DFT results

PET-OMAD-S+D3(BJ) (machine-learned potential) run on tetragonal In3AgSb2Te2 in P-4m2, (001) biaxial strain, ε = +1% (remark: without LO-TO splitting) finished: highest Γ-point phonon frequency = 184 cm-1
r2SCAN+rVV10 run on CaAuAg in Imma finished: heat of formation = -0.5 eV per atom
HSE run on tetragonal Bi2PdLa in P4/nmm finished: compression modulus = 62 GPa
PET-OMAD-S (machine-learned potential) run on orthorhombic InGaNAs in Pmn2_1 finished: compression modulus = 90 GPa
MACE-MPA-0 (machine-learned potential) run on rhombohedral ordered GaAs0.75Sb0.25 in R3m finished: volume = 25 Å^3/atom
HSE run on trigonal Hg2Zn2Se3Te in P3m1 finished: heat of formation = -0.5 eV per atom
PET-OMat-S (machine-learned potential) run on tetragonal Zn2CaSiAs in I4mm finished: lowest q = 0 optical phonon frequency ν_opt (minus sign if imaginary) = 58.18 cm-1
r²SCAN run on tetragonal CuCdY2 in P4/mmm finished: heat of formation = -0.3 eV per atom
r²SCAN run on SrCuIn3 in I4mm finished: density of states within about 0.2 eV of the Fermi energy = 0.356 states/eV per atom, intraband plasma frequency ωp (isotropic average) = 5.886 eV, Drude ħω_p (ab-plane component) = 5.962 eV, ħω_p,c = 5.729 eV, orientation-averaged ρλ product = 13.72 10⁻¹⁶ Ω m², in-plane ρλ product = 13.17 10⁻¹⁶ Ω m²
LDA run on tetragonal Al4YSr in I-4m2 finished: heat of formation = -0.3 eV per atom
PET-OMAD-S (machine-learned potential) run on orthorhombic Pd3AgTa6 in Amm2, fixed Ta6AgAu3 cell finished: lowest q = 0 optical phonon frequency ν_opt (minus sign if imaginary) = 43.19 cm-1
PBEsol+SOC run on trigonal Ag2SrBaP2 in P-3m1, (0001) biaxial strain, ε = -2.4% finished: volume = 23 Å^3/atom
SevenNet-0 (machine-learned potential) run on tetragonal MgK2GeSe4 in I-42m, (110) biaxial strain, ε = +2.4% finished: energy relative to the unstrained structure = 3.736 meV/atom, mean in-plane stress σ∥ (positive = tensile) = 0.865 GPa
SCAN+rVV10 run on rutile GeO2 in P42/mnm finished: volume = 9 Å^3/atom [observed: volume = 9.23 Å³/atom (diffraction)]
GGA-PBEsol run on wurtzite CdTe in P6_3mc, (11-20) biaxial strain, ε = +2% (remark: without LO-TO splitting) finished: highest Γ-point phonon frequency = 138 cm-1 [observed: unstrained CdTe (F-43m): highest zone-centre phonon = 141 cm⁻¹ (Raman scattering)]
SCAN run on tetragonal Bi2Mg2Sr in I4/mmm finished: heat of formation = -0.6 eV per atom
PBEsol+U run on Be2PbZnTe4 in P3m1, on the lattice of Be2HgZnTe4 (remark: without LO-TO splitting) finished: highest Γ-point phonon frequency = 482 cm-1
GGA-PBEsol run on rhombohedral Cu5Ge in R32, under biaxial strain of +2.4% in the (0001) plane, other dimensions fixed finished: density of states within about 0.2 eV of the Fermi energy = 0.300 states/eV per atom, energy relative to the unstrained structure = 14.21 meV/atom, mean in-plane stress σ∥ (positive = tensile) = 7.418 GPa
r²SCAN run on cubic TaTiBa2O6 in Fm-3m finished: lowest q = 0 optical phonon frequency ν_opt (minus sign if imaginary) = 127.6 cm-1
r²SCAN run on Nb2Ni in I4/mcm, +2.4% biaxial strain in the (100) plane, other dimensions held finished: lowest q = 0 optical phonon frequency ν_opt (minus sign if imaginary) = 78.92 cm-1
r2SCAN+SOC run on monoclinic Pb5SrS6 in C2/m finished: volume = 27 Å^3/atom
HSE run on cubic SnK2H6 in Fm-3m finished: heat of formation = 0.0 eV per atom
rVV10 run on Pt3SSe5 in R3 finished: heat of formation = -0.4 eV per atom
HSE12 run on cubic ZnCu2Zr in Fm-3m finished: density of states within about 0.2 eV of the Fermi energy = 0.226 states/eV per atom, mean Fermi velocity ⟨vF⟩ = 7.202 10⁵ m/s